Simulation summary

Formula & Symmetry & System & Method & Remark & Result & lab value \\
\hline
cinnabar (HgS) & P3221 & Fe substituting for Hg, 1 in 12 & r2SCAN+D3(BJ) & - & unit-cell parameter c 9.491 Å; average of the 2 shortest interatomic distances from the doping site 2.329 Å; relative change in volume per atom -3.363 % & - \\
W$_{3}$Hf$_{3}$C$_{4}$Si$_{2}$ & P3m1, no. 156 & Nb-for-Hf substitution (Nb$_\text{Hf}$) (site 2 of 3), 11.1% Nb substitution & r²SCAN & - & unit-cell parameter c 17.56 Å & - \\
Ge$_{4}$Sn$_{2}$STe$_{5}$ & Cm, no. 8 & - & GGA-PBEsol & - & unit-cell parameter c 20.98 Å; crystallographic density D$_{x}$ 6.235 g/cm³; mean nearest-neighbour (NN) spacing 2.839 Å; mean nearest-neighbour (NN) distance of sulfur for a coordination number of 6 2.848 Å & - \\
Ti$_{5}$Se$_{4}$ & I4/m, no. 87 & La-for-Ti substitution (La$_\text{Ti}$) (7-fold site), 20% La substitution & r²SCAN & - & unit-cell parameter c 3.659 Å; average of the 7 shortest interatomic distances from the doping site 3.161 Å; relative change in volume per atom 17.99 % & - \\
Cu$_{2}$La$_{2}$O$_{5}$ & P4$_{2}$/m, no. 84 & Hf-for-La substitution (Hf$_\text{La}$), 1 in every 8 substituted & r²SCAN & - & unit-cell parameter c 5.557 Å; relative change in volume per atom -1.903 % & - \\
Pb$_{3}$O$_{4}$ & P4$_{2}$/mbc, no. 135 & Au-for-Pb substitution (Au$_\text{Pb}$) (3-fold site), 1 in every 12 substituted & r²SCAN & - & unit-cell parameter c 6.851 Å; average of the 3 shortest interatomic distances from the doping site 2.037 Å; relative change in volume per atom -2.175 % & - \\
brannerite-type V$_{2}$ZnO$_{6}$ & - & - & r²SCAN & doubtful & unit-cell parameter c 6.574 Å & a = 9.245, b = 3.528, c = 6.573 Å (powder XRD, on the paper's own axes) \\
gray Se & - & substitutional Mn (Mn$_\text{Se}$), 3.7% Mn substitution & rVV10 & - & unit-cell parameter c 5.105 Å; average of the 2 shortest interatomic distances from the doping site 2.484 Å; relative change in volume per atom -3.258 % & - \\
VCaF$_{4}$ & I4$_{1}$md, no. 109 & Cl-for-F substitution (Cl$_\text{F}$) (next to 1 Ca and 2 V), 1 in every 16 substituted & HSE & - & unit-cell parameter c 6.860 Å; average of the 3 shortest interatomic distances from the doping site 2.485 Å; relative change in volume per atom 3.238 % & - \\
tetragonal NbKO$_{3}$ & - & S-for-O substitution (S$_\text{O}$) (next to 2 Nb), 1 in every 24 substituted & r²SCAN & - & unit-cell parameter c 4.135 Å; average of the 2 shortest interatomic distances from the doping site 2.335 Å; relative change in volume per atom 3.463 % & - \\
Pb$_{7}$SSe$_{4}$Te$_{2}$ & Fmm2, no. 42 & - & r²SCAN & - & unit-cell parameter c 44.13 Å & - \\
La3O4At & P4/mmm & Se substituting for O, 1 in 16 & r²SCAN & - & unit-cell parameter c 10.04 Å; average of the 4 shortest interatomic distances from the doping site 2.781 Å; relative change in volume per atom 4.584 % & - \\
anatase TiO$_{2}$ & - & Ge-for-O substitution (Ge$_\text{O}$), 1 in every 20 substituted & r²SCAN & - & unit-cell parameter c 9.667 Å; average of the 3 shortest interatomic distances from the doping site 2.505 Å; relative change in volume per atom 5.984 % & - \\
VLuO$_{4}$ & C2/c, no. 15 & Au-for-vanadium substitution (Au$_\text{V}$), 1 in every 4 substituted & HSE & - & unit-cell parameter c 10.87 Å; average of the 4 shortest interatomic distances from the doping site 1.953 Å; relative change in volume per atom 0.710 % & - \\
hexagonal GeSb$_{4}$Te$_{7}$ & P$\bar{3}$m1, no. 164 & Cu-for-Sb substitution (Cu$_\text{Sb}$) (site 1 of 2), 25% Cu substitution & r2SCAN+rVV10 & - & unit-cell parameter c 22.83 Å; average of the 6 shortest interatomic distances from the doping site 2.850 Å; relative change in volume per atom -6.328 % & - \\
Bi$_{2}$PdSrO$_{6}$ & R3, no. 146 & Cu-for-Pd substitution (Cu$_\text{Pd}$), 1 in every 4 substituted & r²SCAN & doubtful: the cells may differ in a second way, such as a distortion that only some of them made, so their differences needn't come from the stated change & unit-cell parameter c 14.94 Å; relative change in volume per atom -0.258 % & - \\
Pb3Hf2TiO9 & P3m1 & Sb substituting for Hf (site 1 of 2), 1 in 4 & r²SCAN & doubtful: two programs disagree under PBEsol & unit-cell parameter c 7.164 Å; average of the 6 shortest interatomic distances from the doping site 2.110 Å & - \\
Ge$_{4}$Se$_{3}$Te & P2$_{1}$/m, no. 11 & - & r2SCAN+rVV10 & - & unit-cell parameter c 11.20 Å; crystallographic density D$_{x}$ 5.470 g/cm³; mean nearest-neighbour (NN) spacing 2.575 Å; lattice parameter β (conventional cell) 90.50 °; average layer-to-layer distance 5.599 Å & - \\
scheelite-type ZrGeO$_{4}$ & - & Si-for-O substitution (Si$_\text{O}$), 12.5% Si substitution & HSE & - & unit-cell parameter c 13.77 Å; d$_{avg}$ (doped site to nearest atom) 1.645 Å; relative change in volume per atom 36.77 % & - \\
Cs4RhO4 & I4/m & F substituting for O, 1 in 16 & HSE & not the ground state & unit-cell parameter c 5.894 Å; d$_{avg}$ (doped site to nearest atom) 2.742 Å; relative change in volume per atom 2.698 % & - \\
orthorhombic VLaO$_{3}$ & - & P-for-O substitution (P$_\text{O}$) (5-fold site), 1 in every 24 substituted & r²SCAN & not the ground state & unit-cell parameter c 5.606 Å; relative change in volume per atom 3.195 % & - \\
chalcopyrite GaAgS$_{2}$ & - & - & r²SCAN & doubtful: two programs disagree under PBEsol & unit-cell parameter c 10.39 Å & a = 5.756, c = 10.299 Å (chalcopyrite, 301 K, X-ray powder diffraction) \\
SnSSe & Pmc2$_{1}$, no. 26 & - & r2SCAN+D3(BJ) & doubtful: two programs disagree under rev-vdW-DF2 & unit-cell parameter c 12.22 Å & - \\
PtN$_{2}$O$_{2}$ & R$\bar{3}$m, no. 166 & Ag-for-Pt substitution (Ag$_\text{Pt}$), 1 in every 7 substituted & r2SCAN+rVV10 & doubtful & unit-cell parameter c 23.71 Å & - \\
chalcopyrite AgGaSe2 & I-42d & Ge substituting for Se, 25% Ge & HSE & - & unit-cell parameter c 10.85 Å; average of the 4 shortest interatomic distances from the doping site 2.532 Å; relative change in volume per atom -4.999 % & - \\
In$_{2}$Pd$_{2}$AgAu & Cm, no. 8 & - & r²SCAN & - & unit-cell parameter c 5.745 Å; crystallographic density D$_{x}$ 11.79 g/cm³; mean nearest-neighbour (NN) spacing 2.784 Å; mean nearest-neighbour (NN) distance of silver for a coordination number of 14 3.038 Å & - \\
InScSe$_{2}$ & R3m, no. 160 & As-for-Se substitution (As$_\text{Se}$) (site 1 of 2), 1 in every 26 substituted & r²SCAN & doubtful: the cells may differ in a second way, such as a distortion that only some of them made, so their differences needn't come from the stated change & unit-cell parameter c 23.60 Å; relative change in volume per atom 1.161 % & - \\
Al$_{2}$SnNi$_{4}$Y & C2/m, no. 12 & - & GGA-PBEsol & - & unit-cell parameter c 8.826 Å; crystallographic density D$_{x}$ 6.770 g/cm³; mean nearest-neighbour (NN) spacing 2.490 Å; mean nearest-neighbour (NN) distance of tin for a coordination number of 8 2.629 Å & - \\
Mg2Co2Ge & P4/mbm & In substituting for Ge, 25% In & r²SCAN & - & unit-cell parameter c 4.206 Å & - \\
O1-NiO2 & P-3m1 & Be substituting for Ni, 1 in 9 & r2SCAN+D3(BJ) & doubtful & unit-cell parameter c 4.231 Å & - \\
beta-GaS & - & I-for-S substitution (I$_\text{S}$), 1 in every 16 substituted & r2SCAN+D3(BJ) & doubtful & unit-cell parameter c 15.71 Å & - \\
tetragonal ZrO$_{2}$ & - & Ag-for-Zr substitution (Ag$_\text{Zr}$), 1 in every 8 substituted & HSE & - & unit-cell parameter c 5.244 Å; average of the 4 shortest interatomic distances from the doping site 2.057 Å; relative change in volume per atom 1.726 % & - \\